First-principles data

Calculations on Li2TaNbO6 [R-3] (-2% biaxial strain in the (10-10) plane) with DFT-PBE yield an E_strain of 9.098 meV atom⁻¹ and an average in-plane stress (σxx + σyy)/2 (tensile > 0) of -6.468 GPa.
Calculations on α-Al₂O₃ with DFT-PBEsol (remark: without LO-TO splitting) yield a top zone-centre optical mode of 734 cm⁻¹. As measured, it has a highest zone-centre phonon of 751 cm⁻¹ (corundum, ceramic, Raman backscattering).
Calculations on O4 Si1 Ti1 [Cmmm] ((001) biaxial strain, ε = -1%) with DFT-PBE yield a CBM effective mass of 0.85 mₑ.
With DFT (r2SCAN), we obtain for Ge3Si3N8 [Pm] (-1.5% biaxial strain in the (001) plane) a mean atomic volume of 11.1 Å³ per atom.
Calculations on In3GaSe4 [I-42m] (-0.5% biaxial strain in the (001) plane) with DFT (LDA) yield a cell parameter a of 7.765 Å, a cell parameter along the c axis of 6.459 Å, a ρ_calc of 6.225 g/cm3, an average nearest-neighbor distance of 2.646 Å, a smallest first-neighbour distance of indium of 2.588 Å and a longest In–X distance (X = first-shell neighbor) of 3.356 Å.
With hybrid DFT (HSE06), we obtain for Sb1 Sc1 Se2 Te1 [R3m] a theoretical smallest direct gap of 1.482 eV.
Calculations on cadmoselite (CdSe) ((0001) biaxial strain, ε = +1.5%) with hybrid DFT (HSE06) yield a theoretical smallest direct gap of 1.580 eV. In the lab, unstrained CdSe (hexagonal, P63mc) shows a band gap of 1.7 eV.
Calculations on Ni4GeSi3 [R3] (-0.75% biaxial strain in the (10-10) plane) with PET-OMat-S (machine-learned potential) yield an E_strain of 0.682 meV atom⁻¹ and an average in-plane stress (σxx + σyy)/2 (tensile > 0) of -1.312 GPa.
Calculations on S2 Sn1 Zr1 [R3̄m] with DFT (LDA) yield a mean atomic volume of 21.2 Å³ per atom.
With DFT-PBEsol, we obtain for In1 La1 Ni2 O6 [R3] a magnetic moment per atom of 0.07 μB/atom.
Calculations on Ca1 Li2 O4 Si1 [P3₁21] ([0001] axis strained uniaxially by +2.4%) with HSE06@PBE yield a theoretical smallest direct gap of 6.798 eV.
With PET-MAD-S 1.6 (machine-learned potential), we obtain for Cd1 Na2 Si1 [F4̄3m] (remark: without LO-TO splitting) a top zone-centre optical mode of 217 cm⁻¹.
Calculations on Ge1 Ni3 Pd3 Si2 [P6̄] (pressurized to 12 GPa) with DFT-PBEsol yield a relative change in volume ΔV/V0 of -5.094 %.
With PET-OMAD-S (machine-learned potential), we obtain for ordered Ta₀.₅Nb₀.₅P [P3m1] a second-order elastic constant C44 of 131.9 GPa, a νH of 0.288, a longitudinal acoustic velocity (polycrystalline average) of 5.829 km s⁻¹, an aggregate shear-wave velocity VS of 3.180 km s⁻¹ and a ΘD (elastic) of 418.7 K.
Calculations on Hf2 O8 Si1 Sn1 [I4̄m2] ((110) biaxial strain, ε = -3%) with DFT-PBEsol yield a direction-averaged hole mass mh (harmonic mean) of 3.362 mₑ, an E_strain of 21.08 meV atom⁻¹ and an average in-plane stress (σxx + σyy)/2 (tensile > 0) of -9.591 GPa.
With DFT-PBE, we obtain for Cl1 K1 O3 [R3m] (at the lattice parameters of KO₃Br) a min. optical phonon freq. at Γ (imag. as negative) of 63.50 cm⁻¹, an average high-frequency dielectric constant of 2.267, a long-wavelength index of refraction (isotropic average) of 1.506 and an optical anisotropy Δn (ne − no) of -0.122. In the lab, unstrained Cl1 K1 O3 (P21/m) shows a size of the birefringence of 0.115 (at 589 nm). In the lab, unstrained Cl1 K1 O3 (monoclinic, P21/m) shows a refractive index of 1.409 (at 589 nm, lower of two listed indices).